Simulation summary

L10 AuCu in P4/mmm ([110] axis strained uniaxially by +2%) was studied in HSE06 (remark: doubtful: it relaxed to a cell whose proportions differ from the given one's by over 8%), where its lowest optical phonon frequency at Γ (imaginary shown as negative) equals 125.5 1/cm.

Within r2SCAN, monoclinic ordered In$_{0.6}$Ga$_{0.4}$P$_{0.4}$Sb$_{0.6}$ in C2 (biaxial ε$_{∥}$ = +1.6%, (010) plane) is found to have an energy relative to the unstrained structure of 3.784 meV atom⁻¹ and a mean in-plane stress σ$_{∥}$ (positive = tensile) of 1.300 GPa.

Within rVV10, trigonal TiReSeTe$_{3}$ in P3m1 is found to have a formation enthalpy of -0.20 eV/atom.

Within HSEsol, tetragonal TiNi$_{2}$Si$_{2}$ in I4/mmm is found to have a mean density of states in a window of roughly ±0.2 eV centred on E$_{F}$ of 0.513 states/eV per atom.

Within PBEsol+D3(BJ), Cs2TlInTe2 in Pm (remark: doubtful: it includes the strain energy of another functional's geometry) is found to have a formation enthalpy of -0.54 eV/atom.

monoclinic InAl$_{2}$Te$_{3}$ in C2/m was studied in r²SCAN+D3(BJ), where its atomic volume equals 33.0 Å³/atom.

Within r2SCAN, tetragonal Zr$_{2}$CuAs$_{4}$ in P$\bar{4}$m2 (biaxial ε$_{∥}$ = -0.75%, (001) plane) is found to have a calculated bandgap of 0.00 eV.

MgZrN2 in I41/amd (-2% biaxial strain in the (001) plane) was studied in AM05, where its atomic volume equals 11.0 Å³/atom.

Within PBEsol, monoclinic K$_{2}$Pb$_{2}$Se$_{3}$ in C2/m is found to have an atomic volume of 36.3 Å³/atom.

monoclinic Ba$_{2}$HgO$_{2}$Br$_{2}$ in C2/m ([001] axis strained uniaxially by +1.2%) was studied in MN15-L, where its calculated bandgap equals 4.10 eV.

Within LDA, cubic Zn$_{2}$Ge in Fm$\bar{3}$m is found to have a c$_{44}$ of 20.36 GPa, a Poisson's ratio (Hill) of 0.412, a speed of sound (longitudinal, polycrystalline) of 3.856 km/s, a transverse elastic wave velocity in the polycrystal of 1.489 km/s and a θ$_{D}$^el of 196.3 K.

Within mTASK, tetragonal Rb$_{2}$CsTeH in P4/mmm is found to have a calculated bandgap of 5.00 eV.

orthorhombic Ag$_{2}$SiSe$_{3}$ in Cmc2$_{1}$ was studied in r²SCAN+D4, where its formation enthalpy equals -0.31 eV/atom.

Within r2SCAN, trigonal CsIrSe$_{2}$ in P$\bar{3}$m1 is found to have a reciprocal of the direction-averaged inverse hole effective mass of 0.878 m0.

As measured, Sr2Sn (Pnma) at ambient pressure has a volume of 37.95 Å³/atom (diffraction). cubic Sr$_{2}$Sn in Fm$\bar{3}$m (pressurized to 4 GPa) was studied in r2SCAN, where its atomic volume equals 38.1 Å³/atom.

Within LDA (VWN), tetragonal Ti$_{2}$AlAg in P4/mmm (remark: doubtful: it includes the strain energy of another functional's geometry) is found to have a mixing energy relative to TiAl and TiAg in the P4/mmm structure of -15.41 meV atom⁻¹.

Within PET-MAD-S 1.6 (machine-learned potential), monoclinic Na$_{2}$N$_{2}$Cl in C2/m is found to have a maximum phonon frequency at Γ (simulation cell) of 1956 1/cm.

rhombohedral CaAgSCl in R3m was studied in rVV10, where its lowest optical phonon frequency at Γ (imaginary shown as negative) equals 83.17 1/cm.

Within AM05, orthorhombic Fe$_{3}$CoNi$_{2}$ in Pmmm is found to have a net magnetic moment μ of 1.72 Bohr magnetons per atom.

monoclinic Pb$_{3}$SnS$_{4}$ in C2/m was studied in r2SCAN, where its atomic volume equals 26.1 Å³/atom.

tetragonal AgGa$_{4}$AlTe$_{8}$ in P$\bar{4}$2m was studied in LDA (remark: without LO-TO splitting), where its top zone-centre optical mode equals 317 1/cm.

Within HISS, monoclinic CuAgCdSiS$_{2}$Te$_{2}$ in C2 is found to have an atomic volume of 24.9 Å³/atom.

Within PBEsol, tetragonal Ti$_{4}$NbV$_{3}$Si$_{4}$ in I$\bar{4}$2m (remark: without LO-TO splitting) is found to have a top zone-centre optical mode of 412 1/cm.

Experiment gives unstrained CuAlO2 (rhombohedral delafossite, R-3m) a highest zone-centre phonon of 767.2 cm⁻¹ (Raman spectroscopy). Within PBEsol, 2H-CuAlO$_{2}$ (+1.6% biaxial strain in (10$\bar{1}$0), no Poisson relaxation) (remark: without LO-TO splitting) is found to have a top zone-centre optical mode of 807 1/cm.

tetragonal SrPd$_{2}$Au$_{4}$ in I4/mmm was studied in PBEsol, where its c$_{33}$ equals 216.3 GPa, its c$_{44}$ equals 33.19 GPa, its Poisson's ratio (Hill) equals 0.360, its speed of sound (longitudinal, polycrystalline) equals 3.609 km/s, its transverse elastic wave velocity in the polycrystal equals 1.688 km/s and its θ$_{D}$^el equals 213.6 K.

trigonal Hf$_{2}$Ti$_{2}$O in P$\bar{3}$m1 was studied in HSEsol, where its atomic volume equals 16.0 Å³/atom.

Within r2SCAN, tetragonal SrCr$_{2}$C$_{2}$ in I4/mmm (biaxial ε$_{∥}$ = -1%, (001) plane) is found to have a mean density of states in a window of roughly ±0.2 eV centred on E$_{F}$ of 0.528 states/eV per atom, a spin polarisation of the electronic states near the Fermi level of 29.32 %, a largest single-site spin moment (m$_{max}$) of 1.740 Bohr magnetons, an energy relative to the unstrained structure of 1.073 meV atom⁻¹ and a mean in-plane stress σ$_{∥}$ (positive = tensile) of -0.913 GPa.

orthorhombic CsAuMgTe$_{2}$ in Cmme was studied in PBEsol, where its calculated min. direct gap equals 2.128 eV.

Within HISS, rhombohedral CdRhF$_{6}$ in R$\bar{3}$ is found to have an atomic volume of 14.9 Å³/atom.

Within HSE06, monoclinic Ag$_{2}$GeSeTe in P2$_{1}$/m is found to have a calculated bandgap of 0.29 eV.

Within r2SCAN, tetragonal Ta$_{2}$MoRh in P4/mmm (remark: doubtful: differences from other cells or methods may come from unequal k-meshes, smearings or other settings) is found to have a lowest optical phonon frequency at Γ (imaginary shown as negative) of 101.0 1/cm.

Within HSE06, HgCd3Se4 in P-43m (on the lattice of HgZn3Se4) is found to have a calculated min. direct gap of 1.376 eV.